At the PET-OMat-S (machine-learned potential) level, Ga4Al4N7As (Pm) (+0.8% uniaxial strain along [100]) shows a mean atomic volume of 12.5 Å3/atom.

At the PBEsol level, a sheet of NbWS2Se2 (ε_biax = +0.75% in plane) shows an average nearest-neighbor distance of 2.455 Å, a thickness d from the bottommost to the topmost atom of 3.226 Å, a smallest first-neighbour distance of tungsten of 2.400 Å and a maximum first-shell bond length around tungsten of 2.545 Å.

At the HSE06@PBE level, a sheet of HfZrS2Se2 shows a computed energy gap of 1.45 eV.

According to PBE, magnesium manganese selenide (MgMn2Se4) (Fd-3m) has a largest single-site spin moment (m_max) of 2.165 μ_B.

According to PET-MAD-S 1.6 (machine-learned potential), GaAlAsSb (R3m) ((0001) in-plane biaxial strain of +1.5%) has an E(ε) − E(0) of 4.697 meV per atom and a mean biaxial stress (tension positive) of 1.895 GPa.

At the LAK level, Fe3Mn6GeSi2 (P-3m1) ((0001) in-plane biaxial strain of -2.25%, no out-of-plane cell relaxation) shows a total magnetic moment per atom of 1.85 μ_B/atom.

At the PBE level, MnFeCo (Fmm2) shows a density of states within about 0.4 eV of the Fermi energy of 1.356 states/eV per atom and a largest single-site spin moment (m_max) of 1.991 μ_B.

According to r2SCAN+rVV10, WMo7Ir5Pt3 (Pm) (+2% uniaxial strain along [001]) has a density of states within about 0.4 eV of the Fermi energy of 0.569 states/eV per atom, an E(ε) − E(0) of 8.035 meV per atom and an applied uniaxial stress (σ > 0 for tension) of 8.614 GPa.

According to r2SCAN, potassium fluoride (KF) (Fm-3m) (P = 12 GPa) has a mean atomic volume of 15.4 Å3/atom. Experiment gives KF (Fm-3m) at ambient pressure a volume of 19.11 Å³/atom (diffraction).

According to MACE-MPA-0 (machine-learned potential), tantalum niobium nitride (TaNbN2) (Pmmn) has a mean atomic volume of 10.8 Å3/atom.

At the rev-vdW-DF2 level, alpha-MgSO4 ((001) in-plane biaxial strain of -1.5%) shows a conduction-band effective mass of 0.49 m₀.

At the r2SCAN level, sodium palladium silicide (NaPdSi2) (Cmcm) shows a density of states within about 0.2 eV of the Fermi energy of 0.438 states/eV per atom.

According to MS2, NiCo2Se4 (Fd-3m) (remark: doubtful: it includes the strain energy of another functional's geometry) has a formation energy from the elements of -0.44 eV atom⁻¹.

At the PBE level, B1 CrN (-3% uniaxial strain parallel to [111]) (remark: not the ground state) shows a total magnetic moment per atom of 1.20 μ_B/atom.

At the LDA level, thallium tin telluride (Tl2SnTe3) (C2/m) ((001) in-plane biaxial strain of -2.4%) shows an E(ε) − E(0) of 6.076 meV per atom and a mean biaxial stress (tension positive) of -1.227 GPa.

At the PBE level, Ga3B2P5 (R3m) shows a mean atomic volume of 17.1 Å3/atom.

At the PBE+U level, CuFeF3 (P21/c) shows a mean atomic volume of 13.1 Å3/atom.

According to rev-vdW-DF2, GeF2 (P212121) ((100) in-plane biaxial strain of -4.5%, no out-of-plane cell relaxation) (remark: doubtful) has a conduction-band effective mass of 0.86 m₀.

At the GFN1-xTB (tight binding) level, indium gallium phosphide (InGa3P4) (R3m) ((0001) in-plane biaxial strain of +1.5%) shows an E(ε) − E(0) of 4.526 meV per atom and a mean biaxial stress (tension positive) of 2.043 GPa.

According to HSE06@PBE, monoclinic ZnWO4 (-1.5% uniaxial strain parallel to [100]) has a computed energy gap of 4.74 eV.

According to PBE, Ag2Au7Sn2Bi intermetallic (P3m1) (same cell size and shape as Ag2Cu7Sn2Bi) has an average nearest-neighbor distance of 2.732 Å and an Au-site bond length averaged over the 14 nearest neighbours of 2.958 Å.

At the PBEsol level, hafnium chromium nitride (Hf3CrN4) (C2/m) (same cell size and shape as Ti3CrN4) shows a density of states within about 0.2 eV of the Fermi energy of 0.248 states/eV per atom, a spin polarization near the Fermi level of -48.99 % and a largest single-site spin moment (m_max) of 0.802 μ_B.

According to r2SCAN, CaCu5-type LaCu5 (P6/mmm) has an a-axis lattice constant of 5.145 Å, a cell parameter along the c axis of 4.075 Å, a D_calc of 8.116 g/cm³ and an average nearest-neighbor distance of 2.596 Å. In the lab, it shows a = 5.18, c = 4.13 Å (D2d).

At the PBE level, face-centered cubic Ru shows a mean atomic volume of 14.0 Å3/atom. In experiments on Ru (P63/mmc), the volume is 13.55 Å³/atom (diffraction).

At the LDA level, barium calcium tungsten oxide (BaCaW2O8) (I-4) (remark: doubtful) shows a conduction-band effective mass of 1.86 m₀.

At the GW (G₀W₀@PBEsol) level, AuHO (Aem2) ((100) in-plane biaxial strain of -2.4%) (remark: doubtful: the step to a band edge, which was taken from another method's bands, may not hold here) shows a computed energy gap of 0.78 eV.

At the HSE06 level, Al2NP (R3m) (+0.8% uniaxial strain along [1-100]) shows a computed direct gap Eg,dir of 0.260 eV.

At the LAK level, matlockite-type LaOCl shows a mean atomic volume of 20.2 Å3/atom. Experiment gives it a volume of 19.47 Å³/atom (293 K, diffraction).

At the rev-vdW-DF2 level, 1T-HfTe2 (P-3m1) shows an elastic constant C13 of 11.77 GPa, an elastic constant C33 of 40.81 GPa, an elastic constant C44 of 17.28 GPa and a ν_VRH of 0.194.

According to LAK, tungsten niobium oxide (WNbO4) (Cmmm) has a density of states within about 0.2 eV of the Fermi energy of 0.476 states/eV per atom.

According to optB88-vdW, trigonal Se (P3221) (+1.6% biaxial strain in the (0001) plane, other dimensions held) (remark: without LO-TO splitting) has a top zone-centre optical mode of 197 cm^-1. In experiments on unstrained Se (chain-structured selenium, P3121), the highest zone-centre phonon is 236 cm⁻¹ (powder, Raman spectroscopy).

According to PBEsol, indium gallium aluminum nitride (In3GaAl2N6) (Cm) has a smallest first-neighbour distance of nitrogen of 1.869 Å and a maximum first-shell bond length around nitrogen of 2.177 Å.